Simulation summary

* In4Al4NAs7 (R3m, no. 160), at a pressure of 3 GPa: GAM cell volume per atom 24.2 Å³/atom
* zirconium cobalt bismuth antimonide Zr2Co2BiSb (P-4m2, no. 115), superlattice period 1 + 1: optB88-vdW cell volume per atom 19.4 Å³/atom
* InGa5B2P8 (R3m, no. 160): DFT-PBEsol cell volume per atom 18.5 Å³/atom
* Ca-Zn-Ga compound CaZn2Ga2 (Fmmm, no. 69): DFT-r2SCAN cell volume per atom 18.7 Å³/atom
* HgSe (C2): SCAN+rVV10 cell volume per atom 27.0 Å³/atom; vs lab value: HgSe (F-43m): volume = 27.98 Å³/atom (diffraction)
* lithium titanium ruthenium phosphide LiTiRuP (F-43m, no. 216): DFT (LDA) cell volume per atom 12.1 Å³/atom
* LiIBr2 (P63/mmc): MACE-MPA-0 (machine-learned potential) cell volume per atom 31.0 Å³/atom
* Zr-Cu-Ga compound Zr3Cu4Ga2 (P-62m, no. 189): r²SCAN+D3(BJ) cell volume per atom 15.7 Å³/atom
* rubidium chromium sulfide RbCrS2 (R3m, no. 160), biaxially strained by -1% in the (10-10) plane: DFT-PBEsol cell volume per atom 20.5 Å³/atom
* zirconium tantalum carbide ZrTa2C (Cmmm, no. 65), biaxially strained by +2% in the (001) plane: HISS cell volume per atom 16.7 Å³/atom
* calcium thallium indium bromide CaTlInBr4 (Cm, no. 8): DFT (LDA) cell volume per atom 31.1 Å³/atom
* Zr-Co-Zn compound ZrCoZn (Cmcm, no. 63): OFR2 cell volume per atom 14.9 Å³/atom
* LuBi2O4Cl (P4/mmm, no. 123): DFT-HSE06 cell volume per atom 16.4 Å³/atom; vs lab value: volume = 16.18 Å³/atom (diffraction)
* Zr-Cu-Sn compound ZrCu2Sn (Fm-3m, no. 225): DFT-r2SCAN cell volume per atom 16.4 Å³/atom
* Al4PAs3 (R3m, no. 160), biaxially strained by +1% in the (0001) plane: DFT-PBEsol cell volume per atom 22.6 Å³/atom
* SnGe2Si5 (R3m, no. 160): SevenNet-l3i5 (machine-learned potential) cell volume per atom 22.9 Å³/atom
* In2SbGaAlAs5 (Cm), +4.5% uniaxial strain along [001]: BEEF-vdW cell volume per atom 28.6 Å³/atom
* LISe (I4_1/amd, no. 141): SevenNet-l3i5 (machine-learned potential) cell volume per atom 22.6 Å³/atom
* hafnium tin platinum selenide Hf2SnPtSe8 (P2/m, no. 10), under uniaxial strain of +1.2% in the [100] direction: rVV10 cell volume per atom 25.5 Å³/atom
* Hg2GeSiAs4 (I-4): B1WC cell volume per atom 24.1 Å³/atom
* PtAu2Zn (Cmm2): HISS cell volume per atom 15.9 Å³/atom
* RuAsO4 (I4_1md, no. 109): DFT-PBEsol cell volume per atom 10.2 Å³/atom
* TiMo2 (Cmmm): DFT-r2SCAN cell volume per atom 15.6 Å³/atom
* AlTe (Fm-3m): DFT-PBEsol cell volume per atom 24.2 Å³/atom
* tantalum tungsten nitride Ta5W3N8 (C2/m, no. 12): r²SCAN+SOC cell volume per atom 10.5 Å³/atom
* Ga4AlPSb4 (R3m, no. 160): WC cell volume per atom 27.4 Å³/atom
* tungsten rhenium telluride WReTe4 (R3m, no. 160): r²SCAN+rVV10 cell volume per atom 26.2 Å³/atom
* Ti2Pt2NiCuAl2 (P-4m2), -2% uniaxial strain along [001]: MACE-MPA-0 (machine-learned potential) cell volume per atom 14.3 Å³/atom
* aluminum gallium germanide AlGa2Ge (P4/mmm, no. 123): DFT-PBEsol cell volume per atom 17.5 Å³/atom
* zinc cadmium tin oxide ZnCdSn3O8 (Cm, no. 8): HISS cell volume per atom 12.8 Å³/atom
* Zn-Ni compound ZnNi (R-3m, no. 166): DFT-PBEsol cell volume per atom 12.3 Å³/atom; vs lab value: ZnNi (Pm-3m): volume = 12.30 Å³/atom (diffraction)
* potassium silver zirconium selenide KAg3ZrSe4 (P-43m, no. 215): PET-OMat-S (machine-learned potential) cell volume per atom 31.0 Å³/atom